First-principles data

| Compound | Space group | System | Functional | Remark | Result | expt. |
|---|---|---|---|---|---|---|
| monoclinic FePd3 | C2/m, No. 12 | constrained to the Ni3Fe lattice | GGA-PBE | - | density of states within about 0.2 eV of the Fermi level 0.932 states/eV per atom; mean Fermi velocity 3.596 10⁵ m/s; spin polarisation near the Fermi level -21.30 %; largest spin moment on one atom 2.717 μB | unstrained FePd3 (Cu3Au (L1_2) type, ordered, Pm-3m): ordered moment = 3 μB (for Fe, extrapolated to 0 K, neutron diffraction and magnetization) |
| PtPdNi2Si4 | Pm | -1.6% biaxial strain in the (001) plane | GGA-PBEsol | - | volume 13 Å³ per atom | - |
| monoclinic GaMgN4ScSn | Pm, No. 6 | +2.4% biaxial strain parallel to (100) | HSE06+D3(BJ)-ATM | - | calculated smallest direct gap 2.306 eV | - |
| tetragonal BaO3Ti | - | +2.4% biaxial strain parallel to (100) | PET-OMAD-S (machine-learned potential) | without LO-TO splitting | top optical phonon 560 cm⁻¹ | unstrained BaO3Ti (tetragonal perovskite, P4mm): highest zone-centre phonon = 520 cm⁻¹ (powder, 300 K, Raman spectroscopy) |
| TiS2 | P-3m1 | -1.5% biaxial strain in the (0001) plane | PBE+D3(BJ) | - | volume 18 Å³ per atom | unstrained TiS2 (P-3m1): volume = 18.96 Å³/atom (diffraction) |
| monoclinic NiPdSi2 | Pm, No. 6 | - | MACE-MPA-0 (machine-learned potential) | - | bulk modulus 153 GPa | - |
| 51R-CSi | - | - | GGA-PBEsol | - | volume 10 Å³ per atom | volume = 10.34 Å³/atom (51-layer polytype, diffraction) |
| trigonal SSeW | P-3m1, No. 164 | uniaxial [11-20] strain of -1% | GFN1-xTB (tight binding) | - | volume 18 Å³ per atom | - |
| Cd2Mn2SeTe3 | Cm | - | GGA-PBEsol | - | largest spin moment on one atom 4.158 μB | - |
| C14 ZrCr2 | P63/mmc | - | SCAN | - | density of states within about 0.4 eV of the Fermi level 0.897 states/eV per atom | - |
| orthorhombic C2HfSi | Pmm2, No. 25 | - | PET-OMAD-S (machine-learned potential) | doubtful: it includes the strain energy of another functional's geometry | energy of formation 0.4 eV per atom | - |
| monoclinic O4TiZr | Pc, No. 7 | uniaxial [100] strain of -0.75% | GGA-PBEsol | - | volume 11 Å³ per atom | - |